TlTiWO₅F in Ima2 by HSEsol => computed min. direct gap 4.38 eV, computed E_g (with SOC) 4.26 eV, calculated density 6.68 g/cm3, E_hull (compound itself excluded from the hull) 23 meV per atom
LiNbO3-type NiTiO₃, ion: Cu, by: interstitial, directions: 1 by a search for hops corrected in HSE06 (with a learned potential, which alone relaxed some or all structures) => HSE06-calculated migration energy E_m of Cu_i along the easiest route 1.538 eV
Sr₃CaGa₈(SeO₃)₁₆ in P1 by HSE06 => V/N 13.8 Å3/atom
FeSi-type CrSi by PBEsol => magnetization M 0.00 μB/atom
ErV2Al20 in Fd-3m by r2SCAN => RMS Fermi velocity v_F,rms 3.76 10⁵ m/s, a-axis plasma energy ħω_p 2.70 eV, ω_p,b 2.70 eV, plasma frequency along the c axis 2.70 eV
AuPb4 in Ccce by r2SCAN => ΔE_f -0.05 eV atom⁻¹
austenitic Ni₂MnGa (2 1 1) by r2SCAN => vacuum work function 4.27 eV
Gd₃Ni₆In₂ (3 1 0) in Im3̄m by r2SCAN => surface formation energy 1.34 J m⁻²
Bi₄Cu₄W₇O₂₉(SeO₃) in P1 by HSE06 => computed min. direct gap 1.40 eV, calculated density 7.59 g/cm3, E_hull (compound itself excluded from the hull) 49 meV per atom
CaBiVO₅ in Pbca by r2SCAN+U => magnetization M 0.00 μB/atom
LiMgAg₃ (1 0 5) in P4/mmm by r2SCAN => surface formation energy 0.84 J m⁻²
Zn2SnO4 in P4122 by r2SCAN => high-frequency dielectric constant ε_∞ (r2SCAN) 4.09; vs experimental value: Zn2SnO4 (Fd-3m): electronic permittivity 4.13 (film, optical reflectance)
Nd3AlC in Pm-3m by r2SCAN => calculated density 5.90 g/cm3, E_hull (compound itself excluded from the hull) 9 meV per atom, total density of states (TDOS) at E_F 0.35 per eV per atom
RbTiSe₂ in C2/c by r2SCAN+rVV10 (remark: the magnetic order is undecided) => maximum local magnetic moment 0.78 Bohr magnetons, saturation magnetisation μ_0M_s 0.00 T, ferromagnetic stabilization energy relative to the lowest competing magnetic order 0.0 meV per magnetic atom
SmGaSb₂ in C222₁ by r2SCAN => calculated density 7.32 g/cm3, E_hull (compound itself excluded from the hull) 84 meV per atom, total density of states (TDOS) at E_F 0.21 per eV per atom; vs experimental value: density 7.467 g/cm³ (orthorhombic, single crystal, calculated from lattice parameters, X-ray)
Ta44CrB90 in C2/m by r2SCAN => V/N 9.1 Å3/atom
Ag₂HgGeO₄ (0 1 0) in Fmm2 by r2SCAN => surface formation energy 0.47 J m⁻²
Cd₃Zn₁₂MnSe₁₆ in I4̄3m by r2SCAN => wavenumber of the strongest IR band 195 1/cm, maximum IR mode intensity 3365 km/mol per formula unit, volume-normalized sum of all IR mode intensities 7.18 km/mol per Å³, strongest IR peak intensity normalized to the sum of all IR intensities 61 %, maximum zone-center phonon frequency without the nonanalytic correction 232 1/cm
Kurrol's salt (NaPO₃) in P2₁/c by r2SCAN+rVV10 => V/N 12.6 Å3/atom; vs experimental value: volume 13.12 Å³/atom (diffraction)
Mn₇Fe (1 0 0) in Fm3̄m, slab: large by r2SCAN => r²SCAN adsorption energy of N -2.14 eV
SrAl4O7 in C2/c, (111) surface by r2SCAN => surface formation energy 1.28 J m⁻²
CdIn₂GeN₄ in I4̄2m, chromium atom occupying a cadmium lattice site by the study of a defect in HSE06 (with r2SCAN's lattice and size correction) => min(E_T − E_V, E_C − E_T) for the deepest defect level in HSE06 0.57 eV
Rb₂TeSe₄ in C2/m by HSE06 with spin-orbit coupling => difference between the direct and fundamental band gaps (HSE06+SOC) 0.14 eV, SOC-induced band gap narrowing (HSE06) 0.04 eV
Sc₃RuC₄ in Immm by PBEsol => magnetization M 0.00 μB/atom